DFT results

1. HfZrTaVTe8 (space group P2/m): PBE+D3(BJ) magnetic moment per atom 0.14 μB per atom
2. CoNiGeSi, film, in (001) orientation,, thickness ≈ 9 Å, indices referred to the ordered cell, Pt substituted for the outermost Co: PBEsol N(E) within ~0.2 eV of E_F 0.465 states/eV per atom
3. Ta3Nb3C4P2 (space group R32): PBE calculated band-gap energy 0.00 eV
4. CoCuSi2 (space group Pmc21): PBEsol N(E) within ~0.2 eV of E_F 0.304 states/eV per atom
5. ordered Ge0.5Si2.5N4 (space group R-3m), indium atom occupying a germanium lattice site (In_{Ge}), site fraction 1/4: PBE length of lattice vector a 5.588 Å, lattice parameter c 13.78 Å, ⟨d_NN⟩ (dopant site, 6-fold coordination) 2.124 Å, lattice volume change on a per-atom basis 1.623 %
6. InAlPAs (space group R3m), neutral arsenic self-interstitial (As_{i}), (0001) biaxial strain ε = -1.5% (indexed on the ordered crystal's axes), 28 atoms per cell: PBEsol greatest distance moved by any host atom 1.157 Å
7. CSi3 (space group P3m1), neutral Si vacancy (site 5 of 6), under -0.5% of biaxial strain in the (0001) plane, 32-atom cell: LDA (remark: doubtful) N(E) within ~0.4 eV of E_F 0.199 states/eV per atom
8. AlIn2N3 (space group Cmc21): RPBE (remark: doubtful: it includes the strain energy of another functional's geometry) enthalpy of mixing ΔH_mix from the P63mc end members AlN and InN 17.65 meV atom⁻¹
9. Hg7Se2Te5 (space group Cm): MACE-MPA-0+D3(BJ) (machine-learned potential) bulk modulus K 39 GPa
10. TiMo (space group Cmmm), (100) surface, 9.5 Å film: PBE mean NN distance 2.618 Å, slab thickness d between the centres of the outermost atoms 7.811 Å, shortest interatomic distance 2.570 Å
11. BaPtSb (space group P-6m2): LDA+SOC (remark: doubtful) N(E) within ~0.4 eV of E_F 0.591 states/eV per atom
12. zinc-blende InP (space group F-43m), (110) surface, 6.2 Å film: PBE0@PBE calculated band-gap energy 1.80 eV; vs measured: bulk InP (sphalerite, F-43m): band gap 1.35 eV (at Γ)
13. PdCoOSe (space group R3m): PET-MAD-S 1.6 (machine-learned potential) atomic volume 13.8 Å^3/atom
14. GeSi2O6 (space group C2), Al substituting for Si, 25% Al: PBE+D3 total spin moment m_s of the cell 1 μ_B, largest local spin magnetic moment μ_spin 0.279 μ_B
15. 3R-MoS2 (space group R3m), sheet, 1 layer: r2SCAN VBM depth below vacuum 6.14 eV; vs measured: MoS2 (2H monolayer, P63/mmc): ionisation energy 6.02 eV (monolayer, UPS)
16. boron nitride (space group P-6m2), silicon atom occupying a boron lattice site (Si_{B}) (site 1 of 2), site fraction 1/18: rev-vdW-DF2 total spin moment m_s of the cell 1 μ_B, largest local spin magnetic moment μ_spin 0.264 μ_B
17. titanium(III) bromide (space group P-1): PBE+D3(BJ) length of lattice vector a 6.258 Å, unit-cell edge length b 6.305 Å, lattice parameter c 7.175 Å, mass density 4.497 g/cc, mean NN distance 2.544 Å, average interlayer spacing 6.194 Å; vs measured: a = 6.424, b = 6.438, c = 7.236 Å (crystal structure determination, on the paper's own axes); TiBr3 (rhombohedral, R-3): density 4.24 g/cm³ (X-ray diffraction)
18. ordered PbS0.8Se0.2 (space group Immm), (100) slab, d_slab = 4.3 Å: PET-OMAD-S (machine-learned potential) γ_surf 0.27 J/m²
19. alpha-ZrSi (space group Pnma), (001) surface, 10.6 Å film: r2SCAN γ_surf 2.39 J/m²
20. Ge2SSe3 (space group C2), As substituting for Se (site 1 of 2), 4.17% As: HSE06@PBE calculated widest gap in the density of states around E_F 1.427 eV, calculated occupied-unoccupied gap 1.427 eV, total spin moment m_s of the cell 1 μ_B, largest local spin magnetic moment μ_spin 0.285 μ_B
21. GeBi3SbTe7 (space group P3m1), arsenic atom occupying a tellurium lattice site (As_{Te}) (site 7 of 7), dopant: As, 4.76%: r²SCAN+rVV10 length of lattice vector a 4.323 Å, lattice parameter c 23.88 Å, ⟨d_NN⟩ (dopant site, 3-fold coordination) 2.822 Å, lattice volume change on a per-atom basis -2.807 %
22. LaYGeO5 (space group Pc), nitrogen atom occupying an oxygen lattice site (N_{O}) (site 4 of 10), site fraction 1/20: r2SCAN total spin moment m_s of the cell 1 μ_B, largest local spin magnetic moment μ_spin 0.571 μ_B
23. hexagonal close-packed lutecium, (0001) slab, d_slab = 8.0 Å: r²SCAN+SOC N(E) within ~0.2 eV of E_F 2.171 states/eV per atom
24. Pt2Si3 (space group P63/mmc): PBE length of lattice vector a 3.940 Å, lattice parameter c 12.10 Å, mass density 9.690 g/cc, mean NN distance 2.478 Å, shortest interatomic distance 2.434 Å; vs measured: Pt2Si3 (P63/mmc): a = 3.841, c = 11.924 Å (film, X-ray diffraction)
25. ordered Ge0.25Si0.75O2 (space group Immm), (001) slab, d_slab = 9.1 Å: PET-OMat-S+D3(BJ) (machine-learned potential) γ_surf 1.50 J/m²
26. SrPbTe2 (space group R-3m), (11-20) slab, d_slab = 4.7 Å: PBEsol (remark: doubtful: it includes the strain energy of another functional's geometry) γ_surf 0.39 J/m²
27. barium titanium oxide (space group Pm), neutral vacant titanium site (Va_{Ti}), periodic cell with 30 atoms: PBEsol calculated widest gap in the density of states around E_F 2.386 eV, calculated occupied-unoccupied gap 0.000 eV; vs measured: undoped BaTiO3 (perovskite, P4mm): band gap 3.3 eV (approximate)
28. AuCuIn8 (space group C222), (010) slab, d_slab = 6.0 Å: LDA (remark: doubtful: it includes the strain energy of another functional's geometry) γ_surf 0.64 J/m²
29. Zr6Co4GeSi5 (space group Cm): PBEsol+U N(E) within ~0.4 eV of E_F 0.733 states/eV per atom
30. TaNbCN (space group Pmm2), phosphorus atom occupying a nitrogen lattice site (P_{N}) (next to 2 Nb and 4 Ta), dopant: P, 12.5%: r2SCAN N(E) within ~0.4 eV of E_F 0.319 states/eV per atom
31. ordered Ge0.9Sn0.1 (space group Cm): LDA length of lattice vector a 6.997 Å, unit-cell edge length b 4.069 Å, lattice parameter c 16.62 Å, mass density 5.472 g/cc, mean NN distance 2.452 Å, mean separation ⟨d⟩ between tin and its 4 closest neighbors 2.570 Å
32. SnSi2Ge3 (space group Imm2), neutral vacant germanium site (Va_{Ge}) (next to 2 Ge and 2 Si), 30-atom host supercell, chemical potentials taken from the elemental phases: PBE formation energy 2.71 eV